Computed values

MACE-MPA-0 (machine-learned potential) predicts that Pb₃Cd (Pm-3m) has a formation energy from the elements of 0.03 eV atom⁻¹.
rSCAN predicts that rock-salt scandium nitride (Fm-3m) has a theoretical VBM–CBM gap of 0.28 eV. In experiments on it, the band gap is 0.9 eV.
r2SCAN predicts that AlZr₃ (Pm-3m) (at a pressure of 2 GPa) has an electron-phonon coupling constant λ of 0.438 and a mean free path l_e of conduction electrons at 300 K of 4.523 nm.
PET-OMAD-S (machine-learned potential) gives RuMo₂W (Fm-3m) a frequency of the lowest Γ-point optical mode (negative values denote imaginary frequencies) of 66.53 cm-1.
PET-OMAD-S (machine-learned potential) predicts that ZnCdTe₂ (P-4m2) has a Hill-averaged shear modulus G_H of 18.05 GPa, a VRH Young's modulus of 47.45 GPa, a single-crystal elastic constant C11 of 70.80 GPa, a single-crystal elastic constant C12 of 20.08 GPa, a single-crystal elastic constant C13 of 35.76 GPa and a single-crystal elastic constant C33 of 59.38 GPa.
PBE predicts that rock-salt barium sulfide (Fm-3m) (+1.5% (111) biaxial strain) has a volume of 33.7 Å³/atom. As measured, unstrained BaS (Fm-3m) has a volume of 32.58 Å³/atom (diffraction).
PBEsol gives gamma-zirconium monohydride (shear strain of +2.25% between the [001] and [100] directions) an electron-phonon resistivity at 300 K of 26.3 μΩ-cm.
PBEsol predicts that ZrSiC₂ (P3m1) (remark: doubtful) has an ε_s of 23.0.
PBE predicts that SnSiO₄ (Cmmm) has a conduction-band effective mass of 0.25 m0.
PBEsol gives Ta3MoC2 (P3m1) an electron-phonon resistivity at 300 K of 17.0 μΩ-cm.
SevenNet-0 (machine-learned potential) predicts that w-BN (P63mc) has a volume of 6.0 Å³/atom. As measured, BN (F-43m) has a volume of 5.91 Å³/atom (diffraction).
WC gives SnSiC₂ (P-4m2) (remark: doubtful: it includes the strain energy of another functional's geometry) an energy of mixing ΔE_mix (reference states: SiC and SnC, both in space group F-43m) of 100.8 meV atom⁻¹.
PET-OMAD-S (machine-learned potential) predicts that rock-salt lead selenide (at a pressure of 2 GPa) (remark: without LO-TO splitting) has a maximum zone-center phonon frequency (no LO-TO splitting) of 68 cm-1. In the lab, PbSe (NaCl type, Fm-3m) at ambient pressure shows a zone-centre TO phonon of 44 cm⁻¹ (77 K).
PBEsol predicts that L12 Pd₃Lu has an orientationally averaged unscreened plasma frequency of 4.850 eV and a ⟨ρλ⟩ (orientational average) of 12.02 10⁻¹⁶ Ω m².
LDA gives BeTiSi (P63/mmc) a single-crystal elastic constant C33 of 195.8 GPa, a single-crystal elastic constant C44 of 135.4 GPa, a polycrystalline Poisson's ratio ν (Hill average) of 0.199, a v_L (polycrystal) of 8.841 km/s, a polycrystalline transverse sound velocity of 5.419 km/s and a Debye temperature derived from elastic moduli of 776.1 K.
PBEsol predicts that AlBN₂ (P3m1) (-1.5% [1-100] uniaxial strain) has a theoretical VBM–CBM gap of 3.93 eV.